DFT results

PET-OMAD-S (machine-learned potential) gives AuAsS (Pnma) a V/N of 22.4 Å^3/atom.

r2SCAN+D3(BJ) gives CuBrCl (P2/m) a largest on-site spin moment of 0.560 μB.

rigid-ion Morse (force field) predicts that 2H-copper aluminum oxide (-1.5% [1-100] uniaxial strain) has a total energy per atom referenced to zero strain of 1.786 meV/atom and a tension-positive uniaxial stress of -3.946 GPa.

r²SCAN gives AgCdGaSe3 (Cm) a V/N of 26.2 Å^3/atom.

PET-OMAD-S (machine-learned potential) predicts that SrCa3Cu (Pm-3m) has an enthalpy of formation of 0.00 eV atom⁻¹.

GGA-PBEsol gives Rb2BiOF5 (I4mm) a direction-averaged optical dielectric constant of 2.258 and an orientationally averaged refractive index in the long-wavelength limit of 1.503.

As measured, CrSi (P213) has a volume of 12.33 Å³/atom (diffraction). MS1 gives CrSi (chromium monosilicide) (P213) a V/N of 11.8 Å^3/atom.

SevenNet-l3i5 (machine-learned potential) predicts that ScWB2 (Amm2) has an enthalpy of formation of -0.59 eV atom⁻¹.

WC predicts that AlPt2Ga (I4/mmm) has a V/N of 14.6 Å^3/atom.

Experiment gives unstrained Cu2HgI4 (I-42m) a volume of 32.45 Å³/atom (diffraction). GFN1-xTB (tight binding) gives beta-Cu2HgI4 (I-42m) (+3% uniaxial strain along [001]) a V/N of 33.8 Å^3/atom.

r2SCAN+D3(BJ)-ATM gives KGeTaO5 (C2/c) a calculated min. direct gap of 3.986 eV.

r²SCAN gives Pb4Se3Te (R-3m) an enthalpy of formation of -0.63 eV atom⁻¹.

PET-OMAD-S (machine-learned potential) predicts that Sc4PSe3 (Pm-3m) (+2% biaxial strain parallel to (111)) (remark: without LO-TO splitting) has a highest phonon wavenumber at q = 0 (without LO–TO splitting) of 287 cm-1.

HSE06+D3(BJ) gives Ta2Sn2S7Se (P3m1) a frequency of the lowest Γ-point optical mode (negative values denote imaginary frequencies) of 22.69 cm-1.

LDA predicts that SrSnSe2 (R-3m) has a V/N of 27.7 Å^3/atom.

GGA-PBEsol gives Ti2CSi (Imm2) an enthalpy of formation of -0.52 eV atom⁻¹.

Experimentally, MgZn3O4 (alloy, P63mc) has a band gap of 3.83 eV (film, optical absorption). HSE gives MgZn3O4 (P-43m) a calculated VBM–CBM gap of 3.04 eV.

r2SCAN+rVV10 gives Ni2TaPO7 (Cm) (remark: not the ground state) an enthalpy of formation of -2.16 eV atom⁻¹.

GGA-PBEsol gives Mo2RuNi (Pmm2) an average DOS within approximately ±0.2 eV of the Fermi level of 1.007 states/eV per atom, an avg. Fermi velocity vF of 3.493 10⁵ m/s, a Voigt–Reuss–Hill shear modulus of 107.9 GPa, an E_Hill of 287.2 GPa, a Drude plasma energy ħω_p averaged over directions of 5.576 eV and a bulk resistivity × MFP, directional mean of 6.826 10⁻¹⁶ Ω m².

r²SCAN predicts that CaAl (Cmcm) (remark: doubtful: it relaxed to a cell whose proportions differ from the given one's by over 8%) has an enthalpy of formation of -0.26 eV atom⁻¹.

r²SCAN predicts that Sc9NiPd2 (Immm) has a density ρ of 4.506 g cm⁻³, an average nearest-neighbor distance ⟨dNN⟩ of 2.742 Å, a lattice constant a of 4.869 Å, a b-axis lattice constant of 10.01 Å, a unit-cell edge length c of 10.23 Å and an average distance from Ni to its 8 nearest neighbors of 2.796 Å.

GGA-PBEsol predicts that HfTa2WO10 (P4mm) (remark: without LO-TO splitting) has a highest phonon wavenumber at q = 0 (without LO–TO splitting) of 1015 cm-1.

revTPSS predicts that Hf4AuGa (I422) has a V/N of 19.6 Å^3/atom.

DSH predicts that ilmenite-type ZnGeO3 (R-3) (-2.4% biaxial strain in the (0001) plane) has a calculated VBM–CBM gap of 6.14 eV.